DFT results

| Compound | Symmetry | Case | measured | Functional | Remark | Volume per atom [A^3/atom] |
|---|---|---|---|---|---|---|
| ordered Ba₀.₇₅Sr₀.₂₅SnO₃ | Pmm2 | - | - | PBEsol | - | 14 |
| W4SeTe7 | Pm | - | - | rev-vdW-DF2 | - | 25 |
| CuMn₂S₄ | Fd3̄m | under 1.5 GPa | - | r2SCAN | - | 17 |
| Li₄CaCdSn₂ | R3̄m | - | - | MACE-MPA-0 (machine-learned potential) | - | 21 |
| HgS | P6₃mc | - | HgS (F-43m): volume 25.05 Å³/atom (diffraction) | LAK | - | 28 |
| SnMoSe₄ | Pmma | under 2 GPa | - | rVV10 | - | 23 |
| RhCuAl₄ | I422 | -2% [110] uniaxial strain | - | PBE | - | 15 |
| MnVO₄ | Cmcm | +1.5% [100] uniaxial strain | - | MACE-MPA-0 (machine-learned potential) | doubtful: it relaxed to a cell whose proportions differ from the given one's by over 8% | 13 |
| ordered AlAs₀.₅P₀.₅ | P4̄m2 | - | - | LDA | - | 21 |
| chalcopyrite ZnGeAs₂ | I4̄2d | - | volume 22.40 Å³/atom (diffraction) | r2SCAN | - | 23 |
| ordered CdS₀.₅Se₀.₅ | P4̄m2 | - | - | vdW-DF-cx | - | 27 |
| ordered Ta₀.₅Nb₀.₅Cr₂ | F4̄3m | - | - | SevenNet-l3i5 (machine-learned potential) | - | 14 |
| CdSiPSb | R3m | - | - | PET-OMAD-S (machine-learned potential) | - | 25 |
| perovskite-type RbNbO₃ | Amm2 | (001) in-plane biaxial strain of -1.5% | unstrained RbNbO3 (Amm2): volume 13.63 Å³/atom (300 K, diffraction) | PET-OMat-S (machine-learned potential) | - | 14 |
| ReSeTe | P6̄m2 | - | - | PBE+D3(BJ) | - | 22 |
| VMo₂CrN₄ | P3̄m1 | - | - | PBE | - | 9 |
| Cu₂CdSnO₄ | C2/m | - | - | PBEsol+U | - | 14 |
| hexagonal La₂O₃ | - | (0001) in-plane biaxial strain of +1.5% | unstrained La2O3 (Ia-3): volume 18.62 Å³/atom (diffraction) | PBEsol | - | 16 |
| zinc-blende ZnSe | - | - | volume 22.55 Å³/atom (diffraction) | PBEsol | - | 22 |
| ordered InAs₀.₇₅P₀.₂₅ | P4̄3m | - | - | PBE | - | 29 |
| PbCdGeS₄ | I4̄ | - | - | PBE | - | 30 |
| vacancy-ordered double perovskite Cs₂PtCl₆ | Fm3̄m | (001) in-plane biaxial strain of +0.75% | unstrained Cs2PtCl6 (Fm-3m): volume 29.35 Å³/atom (diffraction) | CHGNet 0.3.0 (machine-learned potential) | - | 32 |
| AlV₃O₆ | Pm | - | - | PBEsol | - | 10 |
| PdNiAg2 | Pmmm | -0.8% biaxial strain in the (010) plane | - | RPBE | - | 16 |
| L10 NiFe | P4/mmm | - | volume 11.49 Å³/atom (diffraction) | PW91 | - | 11 |
| α-NaFeO2 | R-3m | - | NaFeO2 (Pna21): volume 13.60 Å³/atom (diffraction) | PBEsol | not the ground state | 11 |
| cubic perovskite PbGeO₃ | - | -1% [001] uniaxial strain | unstrained PbGeO3 (R-3): volume 17.08 Å³/atom (293 K, diffraction) | SCAN | - | 11 |
| Sr₂AlNbO₆ | P4/mmm | - | - | MACE-MPA-0 (machine-learned potential) | - | 13 |
| CdSnO₂ | I4mm | - | - | LDA | - | 17 |
| Mg₂Cd₄S₃Se₃ | P3m1 | under 2 GPa | - | r2SCAN | - | 25 |
| D022 TaAl₃ | - | - | volume 15.75 Å³/atom (293 K, diffraction) | PET-MAD-S 1.6 (machine-learned potential) | - | 16 |
| WNbCSi | R3m | - | - | r2SCAN | - | 14 |